Ga2O6BrCl (R3m)
functional: HSE06
bulk modulus B: 12 GPa

pseudobrookite magnesium dititanate, +0.8% biaxial strain in the (010) plane
functional: HSE06
calculated minimum direct energy gap: 4.491 eV
measured: unstrained MgTi2O5 (pseudobrookite, Cmcm): band gap 3.4 eV

CH3F (P2_1/c, #14), at 2 GPa
functional: G0W0+BSE
exciton binding energy (lowest direct state): 3.171 eV
photon energy of the first optically allowed exciton resonance: 10.38 eV
n at 589 nm including e–h interaction: 1.456

dolomite CaMgC2O6 (R-3), +1.6% uniaxial strain along [11-20], other dimensions held
functional: r2SCAN
remark: doubtful: two programs disagree under PBEsol
directionally averaged hole effective mass (harmonic mean): 4.449 mₑ

Pt5SSe8Te (P3m1)
functional: rSCAN
remark: doubtful: it includes the strain energy of another functional's geometry
formation energy: -0.41 eV/atom

Cr2OSeBr2 (Pmmn), at 1 GPa
functional: rVV10
largest on-site spin moment: 2.847 μ_B

MnGeO4 (C2/m, #12)
functional: MS0
remark: doubtful: it includes the strain energy of another functional's geometry
formation energy: -1.84 eV/atom

MnTeS2 (R-3m, #166), +2% biaxial strain in the (0001) plane
functional: PBEsol
unit-cell parameter a: 3.417 Å
cell length c: 23.26 Å
density ρ: 5.223 g/cm3
average nearest-neighbor distance ⟨dNN⟩: 2.403 Å
shortest S nearest-neighbour distance: 2.316 Å
distance from sulfur to the furthest atom in its first coordination sphere: 2.316 Å

Ba2MgSeO6 (Fm-3m, #225), +2.4% biaxial strain in the (001) plane
functional: r2SCAN
photon energy at which the absorption coefficient reaches 10 μm⁻¹: 6.078 eV
R at 589 nm: 13.47 %
refractive index at 589 nm: 2.148
589 nm extinction coefficient: 0.138
refractive index at 193 nm: 2.447
193 nm extinction coefficient: 0.389

Rh3NiCu2 (P4mm, #99)
functional: PET-OMat-S (machine-learned potential)
bulk modulus B: 192 GPa

orthorhombic CaZrO3 (Pnma), at 8 GPa
functional: rigid-ion Morse (force field)
atomic volume: 12.4 A^3/atom
measured: CaZrO3 (Pnma) at ambient pressure: volume 12.87 Å³/atom (diffraction)

HfZr2S2Se4 (P3m1, #156)
functional: HSE06+D3(BJ)
calculated energy gap: 1.03 eV

manganese aluminum (Pm-3m, #221), +0.75% uniaxial strain along [111]
functional: TM
atomic volume: 12.5 A^3/atom

Ca2ZrSnS6 (P21/c), +0.8% biaxial strain in the (001) plane
functional: PET-OMat-S (machine-learned potential)
atomic volume: 22.8 A^3/atom

La3Cu (Imm2, #44)
functional: PET-OMat-S (machine-learned potential)
relative energy vs. the Pnma polymorph: 43.04 meV per atom

PbMgSe2 (Cm, #8)
functional: GAM
directionally averaged hole effective mass (harmonic mean): 0.630 mₑ